Simulation summary

Th₂RhCu₂ intermetallic (space group Cmcm, no. 63) / DFT-PBEsol / enthalpy of formation -0.4 eV per atom
In2Bi (space group P63/mmc) / r²SCAN+rVV10 / enthalpy of formation 0.0 eV per atom
MoTeSe (space group P-6m2, no. 187) / r²SCAN+rVV10 / enthalpy of formation -0.5 eV per atom
Ir₁₅Cu intermetallic (space group Im-3m, no. 229), spin-unpolarized / DFT-r2SCAN / enthalpy of formation 0.0 eV per atom
W17InAs2 (space group I4mm) / DFT-r2SCAN / enthalpy of formation 0.0 eV per atom
HfTi₂N₃ (hafnium titanium nitride) (space group C2/m, no. 12) / DFT-r2SCAN / enthalpy of formation -1.9 eV per atom
La₃Ni intermetallic (space group Cmcm, no. 63), spin-unpolarized / DFT-r2SCAN / enthalpy of formation -0.1 eV per atom [lab value: La3Ni (Pnma): formation enthalpy -52.1 kJ/mol]
La2YbAlBr3 (space group P4/mmm) / r²SCAN+rVV10 / enthalpy of formation -1.5 eV per atom
Sr₂HfO₄ (strontium hafnium oxide) (space group Pbca, no. 61) / DFT-r2SCAN / enthalpy of formation -3.4 eV per atom
AgRh₃V₂O₁₀ (silver rhodium vanadium oxide) (space group R-3m, no. 166) / r²SCAN+rVV10 / enthalpy of formation -1.5 eV per atom
PtTe₈ (platinum telluride) (space group C2/m, no. 12) / r²SCAN+rVV10 / enthalpy of formation -0.1 eV per atom
germanium monosulfide (GeS) (space group P31c, no. 159) / optB86b-vdW / enthalpy of formation -0.3 eV per atom [lab value: GeS (Pnma): formation enthalpy -69 kJ/mol, or -0.358 eV/atom (298 K)]
Ti₂₉N₃₁ (titanium nitride) (space group P-1, no. 2) / DFT-r2SCAN / enthalpy of formation -1.9 eV per atom
LiCd2AlTe4 (space group Pmn21) / r²SCAN+rVV10 / enthalpy of formation -0.7 eV per atom
Hf₂TlN (hafnium thallium nitride) (space group P6₃/mmc, no. 194) / DFT-r2SCAN / enthalpy of formation -1.0 eV per atom
NaScPd₆ intermetallic (space group P4/mmm, no. 123) / DFT-r2SCAN / enthalpy of formation -0.5 eV per atom
magnesium sesquicarbide (Mg₂C₃) (space group C2/m, no. 12) / DFT-r2SCAN / enthalpy of formation 0.1 eV per atom [lab value: Mg2C3 (Pnnm): formation enthalpy 79.5 kJ/mol (298 K)]
Ti₁₅TeO₃₂ (space group Fmm2, no. 42) / r²SCANh / enthalpy of formation -3.2 eV per atom
Sr₆Mo₅O₂₀(AsO₄) (space group P-1, no. 2) / DFT-r2SCAN / enthalpy of formation -2.6 eV per atom
Ba₃Al₁₂S₂₀ (barium aluminum sulfide) (space group Pm, no. 6) / DFT-r2SCAN / enthalpy of formation -1.5 eV per atom
germanium diselenide (GeSe₂) (space group P4₂/nmc, no. 137) / DFT-r2SCAN / enthalpy of formation -0.3 eV per atom [lab value: GeSe2 (P21/c): formation enthalpy -0.353 eV per atom (by combustion calorimetry in fluorine)]
RbKHf6Ti9C12O6 (space group P-6c2) / DFT-r2SCAN / enthalpy of formation -1.6 eV per atom
CaBe₃O₄ (calcium beryllium oxide) (space group Pmn2₁, no. 31) / DFT-r2SCAN / enthalpy of formation -3.0 eV per atom
CaO2 (space group P42/mnm) / DFT-r2SCAN / enthalpy of formation -2.0 eV per atom [lab value: CaO2 (CaC2 type, I4/mmm): formation enthalpy -157.5 kcal/mol (298 K)]
Si₈Sb₃As₈ (space group P-3, no. 147) / r²SCAN+D4 / enthalpy of formation -0.1 eV per atom
V2Al5Ge (space group P4/mmm) / DFT-r2SCAN / enthalpy of formation -0.3 eV per atom
MnPd₆Bi intermetallic (space group R-3m, no. 166) / DFT-r2SCAN / enthalpy of formation -0.3 eV per atom
boron arsenide (BAs) (space group P6₃mc, no. 186) / DFT-r2SCAN / enthalpy of formation -0.1 eV per atom
InGeI₃ (space group R-3, no. 148) / r²SCAN+rVV10 / enthalpy of formation -0.3 eV per atom
SrY₅V₆O₂₄ (strontium yttrium vanadium oxide) (space group I-4m2, no. 119) / r²SCAN+U / enthalpy of formation -3.1 eV per atom
TiWTe₄ (titanium tungsten telluride) (space group Pmn2₁, no. 31) / r²SCAN+rVV10 / enthalpy of formation -0.3 eV per atom
Mg2W3N5 (space group P-6m2) / DFT-r2SCAN / enthalpy of formation -0.9 eV per atom